compound  space group  system  method  calculated min. direct gap [eV]  experiment
powellite (CaMoO4)  -  (100) biaxial strain, ε = -0.8%  r²SCAN  3.741  unstrained CaMoO4 (I41/a): band gap = 3.87 eV (powder, optical band gap)
Ag2TiF6  P-31m  -  DD-PBE0  5.620  -